[r2SCAN] KBa2Bi2O7 (I4mm): density = 6.90 g/cm³, energy above competing phases = 1 meV/atom, cohesive energy = 4.35 eV/atom, states at Fermi level = 0.11 per eV per atom
[r2SCANh] tetragonal KAlS2 (I-42d): volume = 25.0 Å³ per atom
[r2SCAN] ZrMn2C2 (P-3m1): density = 6.87 g/cm³, energy above competing phases = 80 meV/atom, cohesive energy = 5.84 eV/atom, states at Fermi level = 0.37 per eV per atom
[r2SCAN] tetragonal NaIrGe4 (I4/mcm): bulk modulus = 45 GPa
[r2SCAN] L12 Cu3Au (Pm-3m): volume = 13.0 Å³ per atom [expt.: volume = 13.08 Å³/atom (diffraction)]
[r2SCAN] monoclinic UPtAs (Cc): net moment = 0.93 μB per atom
[r2SCAN+D4] orthorhombic SiH3(NH2) (Cmc21): volume = 10.5 Å³ per atom
[r2SCAN] monoclinic LiFeTcI6 (C2): energy of formation = -0.50 eV per atom
[r2SCAN+rVV10] monoclinic La4NiMn3O12 (C2/m): largest atomic moment = 3.60 μB, magnetisation = 0.65 T, lead of parallel spins over the best other order = 32 meV per magnetic atom
[r2SCAN] tetragonal Pt8Cu5Al2 (I4/m): energy of formation = -0.38 eV per atom
[HSE06] monoclinic AgCd3SeI5 (Cm): energy of formation = -0.67 eV per atom
[r2SCAN] cubic La3Pt3Bi4 (I-43d): volume = 26.7 Å³ per atom